Simulation summary

1. CsAgAlF6 (C2): optB88-vdW near-Fermi-level density of states (DOS, window half-width ≈ 0.2 eV) 0.743 states/eV per atom
2. BaPb₃Se₄ (No. 65): BEEF-vdW (remark: doubtful) hole eff. mass (directional harmonic avg.) 0.194 m_0
3. Na2CuAg3Cl6 (C2): PBEsol (remark: doubtful) average high-frequency dielectric constant 3.568, static refractive index n(0) averaged over directions 1.889
4. Li2MgCl4 (Cmmm): r²SCAN+D3(BJ) hole eff. mass (directional harmonic avg.) 1.358 m_0
5. YMnSi (No. 129), in the LaMnSi lattice: rVV10 (remark: without LO-TO splitting) highest Γ-point phonon frequency 321 cm^-1
6. ZnY₃N (No. 47): PBEsol near-Fermi-level density of states (DOS, window half-width ≈ 0.2 eV) 0.709 states/eV per atom, arithmetic mean of the Voigt and Reuss shear moduli 22.37 GPa, Young's modulus E in the Hill approximation 60.67 GPa, directionally averaged bare plasma frequency 3.261 eV, ρ × λ (directional average) 18.16 10⁻¹⁶ Ω m², Poisson's ratio (Voigt–Reuss–Hill average) 0.356
7. Ga₅P₄Sb (No. 44), (100) biaxial strain, ε = -0.5%: HSE06 lowest q = 0 optical phonon frequency ν_opt (minus sign if imaginary) 64.11 cm^-1
8. W₃MoAl₂C₂ (No. 156): PET-OMAD-S (machine-learned potential) volume per atom 13 Å^3/atom
9. TaNbPt₂Pd₈ (No. 12), +4.5% uniaxial strain parallel to [100]: PBEsol near-Fermi-level density of states (DOS, window half-width ≈ 0.4 eV) 0.639 states/eV per atom, E_strained − E_unstrained 16.57 meV per atom, uniaxial stress (+ tensile, − compressive) 8.202 GPa
10. HgSb2Se2Cl2 (C2/m): DD-r²SCANH computed electronic band gap 1.6 eV
11. wurtzite CdTe (P63mc): bond-order (force field) lowest q = 0 optical phonon frequency ν_opt (minus sign if imaginary) 46.51 cm^-1
12. La₂Pt₂SbAs (No. 12): HSE06 formation energy -1.5 eV atom⁻¹
13. HgZn₅S₆ (No. 156): PET-MAD-S 1.6+D3(BJ) (machine-learned potential) formation energy -0.9 eV atom⁻¹
14. ZnCdSSe (No. 8), +1% biaxial (001) strain at constant perpendicular cell length: HISS computed lowest direct band-gap energy E_dir 2.499 eV [expt.: Cd0.5Zn0.5S0.5Se0.5 (wurtzite, P63mc): band gap 2.45 eV (film, 300 K, optical transmission)]
15. SrCaCd (P4/nmm): PBEsol (remark: without LO-TO splitting) highest Γ-point phonon frequency 204 cm^-1
16. AgCd₂AlSe₄ (No. 82), at 2 gigapascals: r2SCAN (remark: doubtful) average high-frequency dielectric constant 6.358, static refractive index n(0) averaged over directions 2.522